First-principles data

With r2SCAN meta-GGA, we obtain for Rh4NiZn(0 1 0) surface (space group C2/m) (7.9-Å-thick slab) an average distance from each atom to its closest neighbor of 2.524 Å, a slab thickness d between the centres of the outermost atoms of 6.384 Å and a shortest nearest-neighbor distance of 2.504 Å. With r2SCAN+rVV10, we obtain for a neutral Ni vacancy (13-fold site) in Ni6Zn2Ge (space group P-62m) (27-atom cell) a density of states within about 0.4 eV of the Fermi energy of 0.824 states/eV per atom. Calculations on a sheet of PH4I (space group P4/nmm) (thickness of 3 layers) with HSE06+D3 yield a calculated band gap E_g of 4.11 eV. Calculations on IrRhAl2 (space group Fm-3m) with GGA-PBEsol yield a ΔH_f of -1.01 eV per atom. Calculations on a neutral vacancy on the Se sublattice (V_Se) (site 7 of 8) in Nb2WMoSe8 (space group P1) (24-atom cell, μ_i = μ_i(pure element)) with HSE06 hybrid DFT (remark: doubtful: it includes the strain energy of another functional's geometry) yield a formation energy of 2.50 eV. With SCAN, we obtain for Y2Sc2In2O (space group I4/mmm) (remark: doubtful: the average over energy may be far from the value at the Fermi level itself, and can even change the other way) a density of states within about 0.4 eV of the Fermi energy of 0.517 states/eV per atom. With HSE12s, we obtain for Cs2AgVS4 (space group Fddd) a calculated largest energy gap near the Fermi level of 2.564 eV and a calculated E_LUMO − E_HOMO of 2.564 eV. Calculations on a neutral H interstitial in Cd3Hg3Se2Te4 (space group P1) (24-atom cell, from the pure elements) with WC (remark: doubtful: it includes the strain energy of another functional's geometry) yield a formation energy of 0.80 eV. Calculations on Sc3Ni4Ge2Si2 (space group Immm) with r2SCAN meta-GGA yield a density of states within about 0.4 eV of the Fermi energy of 0.477 states/eV per atom. With GGA-PBEsol, we obtain for a (001) film of Ca2In2Bi3 (~10 Å thick ({0001} of the parent hexagonal lattice), outermost In replaced by Tl) a workfunction of 3.87 eV. With GGA-PBEsol, we obtain for a neutral Zn-on-Y antisite (Zn_Y) in YNi2Zn3 (space group P6/mmm) (periodic cell with 36 atoms) a density of states within about 0.4 eV of the Fermi energy of 0.608 states/eV per atom. Calculations on a neutral Pd interstitial (Pd_i) in MgPd4As2 (space group P1) (28-atom cell, μ_i = μ_i(pure element)) with HSE06 hybrid DFT (remark: doubtful: it includes the strain energy of another functional's geometry) yield a formation energy of 0.04 eV. With r2SCAN-L, we obtain for Mo substituting for W in MnWN2 (space group P63/mmc) (1 in 8) (remark: doubtful: it includes the strain energy of another functional's geometry) a substitution energy of -0.29 eV. With MS0, we obtain for NbPtGe (space group P-6m2) a density of states within about 0.4 eV of the Fermi energy of 0.651 states/eV per atom. Calculations on a sheet of Sb2SSe2 (space group R3m) (thickness of 3 layers) with PBEsol+D3 (remark: doubtful: the gap is so narrow that the bands may be crossed or inverted) yield a calculated minimum direct band gap of 0.180 eV. As measured, Sb2SSe2 (alloy, Pnma) has a band gap of 1.25 eV (nanostructure, optical absorption). With HSE06 hybrid DFT, we obtain for Hf3Co2Cu(1 1 0) surface (space group P4/mmm) (6.7-Å-thick slab) a workfunction of 3.97 eV.